First-principles data

At the PET-OMat-S (machine-learned potential) level, ErYHgCd intermetallic [F4̄3m, cubic] shows a volume per atom of 25.7 Å³ per atom.

According to MACE-MPA-0 (machine-learned potential), ordered Al₀.₅Ga₀.₅N [P3m1, trigonal] has a volume per atom of 11.2 Å³ per atom.

According to DFT (PBE), Os₂AuZn₄Ga intermetallic [R3̄m, rhombohedral] (remark: doubtful) has a c of 21.38 Å.

According to EAM (force field), FeCo₂Ni intermetallic [P4/mmm, tetragonal] has a softest optical mode frequency at q = 0 (negative if unstable) of 202.1 cm⁻¹.

At the MACE-MPA-0 (machine-learned potential) level, a 2D slab of WS₂ (tungsten sulfide) (+1.5% uniaxial strain along a shortest lattice vector) shows a strain energy per atom of 2.790 meV per atom and an in-plane uniaxial stress (+ tensile, − compressive) of 1.995 N/m.

At the DFT-LDA level, SnZnSSe [Pmc21] shows a volume per atom of 24.7 Å³ per atom.

According to DFT (PBEsol), ErSb [Fm-3m] (on the lattice of ErAs) (remark: doubtful: the run may have ended in a false, metastable or unconverged electronic or spin state) has an electronic density of states near the Fermi level (within about 0.2 eV) of 8.361 states/eV per atom, an average band velocity magnitude at E_F of 0.397 10⁵ m/s, an electron spin polarization in an energy window around E_F of -95.20 % and a largest on-site spin moment of 2.561 μ_B. When unstrained ErSb (rock salt) is measured, the ordered moment is 7 μB (for Er).

At the DFT (PBE) level, ordered Hf₀.₅Zr₀.₅O₂ [P4̄m2, tetragonal] (-0.8% biaxial strain in the (001) plane) shows a strain energy per atom of 2.746 meV per atom and a half-trace of the in-plane stress tensor (compression negative) of -4.496 GPa.

At the DFT (PBEsol) level, hexagonal LiO [P63/mmc] (-1.5% biaxial strain in the (0001) plane) (remark: doubtful) shows a hole effective mass (harmonic mean over directions) of 2.971 m₀.

At the PET-OMat-S (machine-learned potential) level, MoFe₂B₄ (molybdenum iron boride) [Immm, orthorhombic] (-1.5% uniaxial strain along [010]) shows a volume per atom of 8.3 Å³ per atom. Experimentally, unstrained MoFe2B4 (Immm) has a volume of 8.47 Å³/atom (diffraction).

At the DFT-LDA level, rutile TiO₂ [P4₂/mnm, tetragonal] (at 3 GPa) shows a volume per atom of 9.9 Å³ per atom. In the lab, TiO2 (P42/mnm) at ambient pressure shows a volume of 10.38 Å³/atom (diffraction).

At the PET-OMat-S (machine-learned potential) level, Th₂SbN₂ [I4/mmm, tetragonal] (at 2 GPa) shows a volume per atom of 22.3 Å³ per atom. When Th2SbN2 (I4/mmm) at ambient pressure is measured, the volume is 22.25 Å³/atom (diffraction).

According to DFT (PBE), In₃Ga₂AlN₆ (indium gallium aluminum nitride) [Cm, monoclinic] (-0.5% uniaxial strain along [001]) has a volume per atom of 13.6 Å³ per atom.

According to vdW-DF-cx, TiWCr₂C₂ (titanium tungsten chromium carbide) [P4mm, tetragonal] (+0.75% uniaxial strain along [110]) has an electronic density of states near the Fermi level (within about 0.2 eV) of 0.596 states/eV per atom.

At the DFT-LDA level, Pb₃ZrTi₂O₉ (lead zirconium titanium oxide) [Pm, monoclinic] (remark: doubtful: it includes the strain energy of another functional's geometry) shows a heat of formation of -2.67 eV/atom.

At the DFT (PBE) level, ordered In₀.₃₇₅Ga₀.₅Al₀.₁₂₅P [Pm, monoclinic] shows a conduction-band effective mass of 0.09 m₀.

At the r2SCAN meta-GGA level, In₃Sb₂As [P3m1, trigonal] shows a bulk elastic modulus of 47 GPa.

At the PET-OMAD-S (machine-learned potential) level, NbSiC₂ [R3m, rhombohedral] (+4.5% shear strain between [1-100] and [11-20]) shows a strain energy per atom of 8.451 meV per atom and a shearing stress (τ) of 5.337 GPa.

At the PET-MAD-S 1.6 (machine-learned potential) level, ordered Ga₀.₇₅Al₀.₂₅P₀.₂₅Sb₀.₇₅ [Cm, monoclinic] shows a heat of formation of -0.27 eV/atom.

According to PET-OMAD-S+D3(BJ) (machine-learned potential), ordered Ba₀.₅Sr₀.₅ZrO₃ [P4/mmm, tetragonal] (+1.5% biaxial strain in the (001) plane) has a volume per atom of 14.4 Å³ per atom.

At the DFT (PBE) level, B1 SrS (at 4.5 GPa) shows a volume per atom of 25.7 Å³ per atom. Experiment gives SrS (Fm-3m) at ambient pressure a volume of 27.26 Å³/atom (diffraction).

According to MACE-MPA-0 (machine-learned potential), Ge6TeSe5 [Cm] (+2.4% uniaxial strain along [001]) has a strain energy per atom of 1.326 meV per atom and a σ_uniaxial (tensile > 0) of 0.619 GPa.

At the HSE06@PBE level, tetragonal GeO₂ (-3% biaxial strain in the (001) plane) shows a calculated lowest direct bandgap of 3.291 eV. Experimentally, unstrained GeO2 (rutile, P42/mnm) has a band gap of 4.68 eV (10 K, optical absorption).

At the r2SCAN meta-GGA level, ordered Sn₀.₂₅Si₀.₇₅O₂ [C2/m, monoclinic] (-1% biaxial strain in the (010) plane) shows a cell parameter a of 8.474 Å, a b of 5.699 Å, a c of 4.303 Å, a mass per unit volume of 5.291 g/cm^3, a ⟨d_NN⟩ of 1.797 Å and a min. Sn–1NN distance of 2.002 Å.